{"compound": "Zr2Rh5Si", "space_group": "Pbam", "method": "r²SCAN", "unscreened Drude plasma frequency ħω_p [eV]": 2.74, "lowest principal unscreened plasma frequency [eV]": 2.25, "lowest-energy plasmon [eV]": 14.04, "solar absorptance of an opaque sample [%]": 46, "light transmittance τv of a 10 nm layer [%]": 16, "hyperbolic spectral bandwidth Δ(ħω) [eV]": 0.00}
{"compound": "Cs2O", "space_group": "P-3m1", "method": "r²SCAN", "r²SCAN energy gap without spin-orbit interaction [eV]": 1.53, "expt.": "Cs2O (R-3m): band gap = 2.0 eV (n-type)"}
{"compound": "GaCuY2", "space_group": "P4/mmm", "method": "r²SCAN", "ΔEf [eV/atom]": -0.4}
{"compound": "TiFeZn4", "space_group": "F-43m", "method": "r²SCAN", "interband imaginary permittivity ε″ at 0.5 eV": 33, "interband imaginary permittivity ε″ at 0.75 eV": 29, "interband imaginary permittivity ε″ at 1 eV": 43, "interband imaginary permittivity ε″ at 1.25 eV": 45, "interband imaginary permittivity ε″ at 1.5 eV": 40, "interband imaginary permittivity ε″ at 2 eV": 21}
{"compound": "AlZn2CuY4", "space_group": "R-3m", "method": "r²SCAN", "mean net atomic charge of Y from Bader analysis [e]": 1.47, "mean net atomic charge of Cu from Bader analysis [e]": -1.70, "mean net atomic charge of Zn from Bader analysis [e]": -1.36, "mean net atomic charge of Al from Bader analysis [e]": -1.45}
{"compound": "AlCo2Pr2", "space_group": "Immm", "method": "r²SCAN", "hyperbolic spectral bandwidth Δ(ħω) [eV]": 0.00, "mean imaginary dielectric constant ε₂ due to interband transitions at wavelengths of 800 to 2500 nm": 38}
{"compound": "Rh3PbO6", "space_group": "Cmmm", "method": "r²SCAN", "computed bandgap [eV]": 0.0}
{"compound": "Ti2RhCu", "space_group": "P4/mmm", "method": "r²SCAN", "Ti-3d N(EF) per eV per Ti atom": 0.87, "Rh-4d N(EF) per eV per Rh atom": 0.19, "Cu-3d N(EF) per eV per Cu atom": 0.16}
{"compound": "AlCuHo", "space_group": "P-62m", "method": "r²SCAN", "G [GPa]": 45.6, "Young's modulus E [GPa]": 117, "Poisson ratio": 0.29, "ρ_calc [g/cm³]": 7.61, "incompressibility K [GPa]": 91.6, "elastic anisotropy (universal index)": 0.92}
{"compound": "ilmenite-type lithium metatantalate", "method": "r²SCAN", "ΔEf [eV/atom]": -2.9, "expt.": "LiTaO3 (rhombohedral, R3c): formation enthalpy = -1416 kJ/mol, or -2.935 eV/atom (powder, 298 K, oxide melt solution calorimetry with thermochemical cycle)"}
{"compound": "Ir4RuFe", "space_group": "Cmc21", "method": "r²SCAN", "worst-axis ρ0λ [×10⁻¹⁶ Ω m²]": 18.6}
{"compound": "Pb3Se2At2", "space_group": "C2/m", "method": "r2SCAN+rVV10", "average volume per atom [Å^3/atom]": 37}
{"compound": "BaTiNb2O8", "space_group": "C2/m", "method": "r²SCAN", "per-atom electron population of the occupied Ba(5p) states": 6.0, "occupied Ba 5p band centre relative to the VBM [eV]": -10.12, "per-atom electron population of the occupied Ti(3d) states": 1.9, "occupied Ti 3d band centre relative to the VBM [eV]": -3.07, "per-atom electron population of the occupied Nb(4d) states": 2.7, "occupied Nb 4d band centre relative to the VBM [eV]": -2.84}
{"compound": "AlAuHo", "space_group": "Pnma", "method": "r²SCAN", "bulk elastic modulus [GPa]": 106}
{"compound": "Rh3Er2Si", "space_group": "R-3m", "method": "r²SCAN", "interband imaginary permittivity ε″ at 0.5 eV": 35, "interband imaginary permittivity ε″ at 0.75 eV": 41, "interband imaginary permittivity ε″ at 1 eV": 30, "interband imaginary permittivity ε″ at 1.25 eV": 32, "interband imaginary permittivity ε″ at 1.5 eV": 30, "interband imaginary permittivity ε″ at 2 eV": 23}
{"compound": "ZnReTi2", "space_group": "P4/mmm", "method": "r²SCAN", "interband imaginary permittivity ε″ at 0.5 eV": 47, "interband imaginary permittivity ε″ at 0.75 eV": 22, "interband imaginary permittivity ε″ at 1 eV": 15, "interband imaginary permittivity ε″ at 1.25 eV": 22, "interband imaginary permittivity ε″ at 1.5 eV": 25, "interband imaginary permittivity ε″ at 2 eV": 20}
{"compound": "PaHg2Br4", "space_group": "C2/m", "method": "r2SCAN+rVV10", "occupied Br 4p band centre relative to the VBM [eV]": -3.62}
{"compound": "WSr3N3", "space_group": "Cmcm", "method": "r²SCAN", "plasma energy [eV]": 1.54, "Fermi velocity vF (rms) [×10⁵ m/s]": 2.34, "product of resistivity and mean free path [×10⁻¹⁶ Ω m²]": 52.5, "minimum plasma frequency [eV]": 1.23, "ωp,max [eV]": 2.03, "resistivity–mean free path product along the best axis [×10⁻¹⁶ Ω m²]": 34.0}
{"compound": "La3RuI3", "space_group": "P21/m", "method": "r2SCAN+rVV10", "plasma energy [eV]": 0.78, "Fermi velocity vF (rms) [×10⁵ m/s]": 2.59, "product of resistivity and mean free path [×10⁻¹⁶ Ω m²]": 238, "minimum plasma frequency [eV]": 0.25, "ωp,max [eV]": 1.30, "resistivity–mean free path product along the best axis [×10⁻¹⁶ Ω m²]": 89.8}
{"compound": "Al10Ru2Sr", "space_group": "Cmcm", "method": "r²SCAN", "interband imaginary permittivity ε″ at 3 eV": 20, "interband imaginary permittivity ε″ at 5 eV": 10}
{"compound": "Sn4PdIr3Ba2", "space_group": "P-4m2", "method": "r²SCAN", "Vzz(Ba) [×10²¹ V/m²]": -2.56, "asymmetry parameter η of the Ba EFG tensor": 0.88, "modulus of the barium nuclear quadrupole coupling e²Qq/h [MHz]": 14.6, "max. NQR freq. (Ba) [MHz]": 8.19, "Vzz(Pd) [×10²¹ V/m²]": 10.1, "asymmetry parameter η of the Pd EFG tensor": 0.00}
{"compound": "MnNi2SbO6", "space_group": "P1", "method": "r2SCAN+U", "Mn magnetic moment [μ_B]": 3.37}
{"compound": "AlGaIrNi", "space_group": "P4mm", "method": "r²SCAN", "unscreened Drude plasma frequency ħω_p [eV]": 5.09, "lowest-energy plasmon [eV]": 20.83, "localized surface plasmon resonance quality factor −ε1/ε2 at 633 nm": 0.34, "solar absorptance of an opaque sample [%]": 43, "light transmittance τv of a 10 nm layer [%]": 40, "hyperbolic spectral bandwidth Δ(ħω) [eV]": 0.00}
{"compound": "Cu3KSe2", "space_group": "C2/m", "method": "HSE06", "computed bandgap [eV]": 1.0}
{"compound": "LaKS4", "space_group": "P4/nbm", "method": "r2SCAN+rVV10", "⟨V_Bader⟩(K) [Å^3]": 21.1, "⟨V_Bader⟩(La) [Å^3]": 20.4, "⟨V_Bader⟩(S) [Å^3]": 26.8}
{"compound": "PuY3Na4Se8", "space_group": "R-3m", "method": "r2SCAN+rVV10", "Vzz(Y) [×10²¹ V/m²]": 0.93, "asymmetry parameter η of the Y EFG tensor": 0.17}
{"compound": "ZrAu3LiTe4", "space_group": "P-43m", "method": "r2SCAN+rVV10", "mean net atomic charge of Li from Bader analysis [e]": 0.88, "mean net atomic charge of Au from Bader analysis [e]": -0.39, "mean net atomic charge of Zr from Bader analysis [e]": 1.72, "mean net atomic charge of Te from Bader analysis [e]": -0.36}
{"compound": "RuMnYC2", "space_group": "I-4m2", "method": "r²SCAN", "Y magnetic moment [μ_B]": -0.10, "Mn magnetic moment [μ_B]": 2.40, "Ru magnetic moment [μ_B]": 0.07, "C magnetic moment [μ_B]": -0.07}
{"compound": "mercury hydroxyfluoride", "space_group": "P212121", "method": "r²SCAN", "G [GPa]": 13.2, "Young's modulus E [GPa]": 36.1, "Poisson ratio": 0.37, "ρ_calc [g/cm³]": 7.69, "incompressibility K [GPa]": 42.4, "elastic anisotropy (universal index)": 1.5}
{"compound": "VCrLi4Te2O12", "space_group": "P1", "method": "r²SCAN", "μ_0M_s [T]": 0.18}
{"compound": "CsKPtF6", "space_group": "P-31c", "method": "r2SCAN shifted to the HSE06 gap", "refractive index perpendicular to the c axis at 589 nm": 1.48, "real part of the refractive index for E ∥ c at 589 nm": 1.47}
{"compound": "anti-Th3P4-type Bi3Nd4", "method": "r2SCAN+rVV10", "bulk elastic modulus [GPa]": 59}